At the PBEsol level, a (100)-oriented Sn3RuY surface in I4mm (film thickness 7.0 Å) (remark: doubtful: the cell's symmetry or starting geometry may have kept it from a lower structure) shows a surface energy of 0.96 J/m².
At the PET-OMat-S (machine-learned potential) level, lead on the zinc site (Pb_{Zn}) in chalcopyrite-type SnZnSb2 (on 1 of 10 sublattice sites) shows a substitution energy E_sub of 0.78 eV.
According to PBEsol+DMFT, AgPt2PdO6 in Cmmm has a long-time d-shell moment in the paramagnet (maximum over sites) of 0.029 Bohr magnetons, a largest instantaneous d-shell magnetic moment of 0.844 Bohr magnetons and a quasi-particle mass in units of the bare band mass of 1.000.
At the SOGGA level, niobium on the hafnium site (Nb_{Hf}) in Rh3RuHf4 in I4/mmm (on 1 of 16 sublattice sites) shows a N(E) within ~0.4 eV of E_F of 0.809 states/eV per atom.
At the HSE06 level, a (100) film of Ca6GaAl (about 13 Å thick ({110} on the underlying tetragonal axes), with Zn for the outermost Al) shows a workfunction of 2.91 eV.
At the HISS level, a (100)-oriented slab of RhMnSrGe2 (~8 Å thick, outermost Mn replaced by Fe) (remark: doubtful) shows a workfunction of 3.69 eV.
At the PBEsol level, Tl substituting for Rb in RbCu2VS4 in Ama2 (1 in 4) shows a substitution energy E_sub of 2.00 eV.
According to r2SCAN+rVV10, a (100)-oriented MoWTa surface in Fmm2 (film thickness 7.9 Å) (remark: doubtful: it includes the strain energy of another functional's geometry) has a surface energy of 4.02 J/m².
At the GAM level, indium on the magnesium site (In_{Mg}) (site 1 of 3) in Ga6ZnMg5 in Immm (on 1 of 15 sublattice sites) (remark: doubtful: it includes the strain energy of another functional's geometry) shows a substitution energy E_sub of 0.32 eV.
According to r2SCAN, sulfur on the oxygen site (S_{O}) (4-fold site) in TaGdNaKO5 in P4/nmm (on 1 of 20 sublattice sites) has a total spin moment per cell of 28 Bohr magnetons and a maximum atom-resolved spin moment of 6.934 Bohr magnetons.
According to r2SCAN, a (110)-oriented slab of CuAu2Ta (~8 Å thick, outermost Au replaced by Ag) has a N(E) within ~0.2 eV of E_F of 0.682 states/eV per atom.
According to PBEsol, the neutral hydrogen interstitial (H_{i}) in Tl2CaBr4 in P-1 (supercell size: 35 atoms) (remark: doubtful: the moment doesn't fit the electron count, so bands are partly filled on this k-mesh) has a total spin moment per cell of 0.750 Bohr magnetons and a maximum atom-resolved spin moment of 0.116 Bohr magnetons.
At the optPBE-vdW level, GaMgPd4Y6 in I4/mmm shows an average volume per atom of 22.9 A^3/atom.
According to r2SCAN, a (110)-oriented InAgCa2 surface in Fm-3m (film thickness 5.3 Å) has a workfunction of 3.03 eV.
According to HSE06, a neutral missing barium atom (v_{Ba}) in Mg2BaS3 in Immm (supercell size: 30 atoms) (remark: doubtful) has a total spin moment per cell of 2 Bohr magnetons.
At the PBEsol level, ZrKF5 in Immm shows an average volume per atom of 20.2 A^3/atom. In the lab, ZrKF5 (P-1) shows a volume of 13.64 Å³/atom (293 K, diffraction).